Calculated properties

Q: What does r²SCAN+rVV10 give for an atomically thin sheet of MoWS4 in Pmmn, no. 59 (1-layer)?
A: The E_vac − E_VBM is 6.06 eV.

Q: What does PBE+SOC give for the (110) face of GaP (5.8 Å slab)?
A: The E_vac − E_VBM is 5.40 eV.
As measured, it has an ionisation energy of 6.01 eV ((110) face).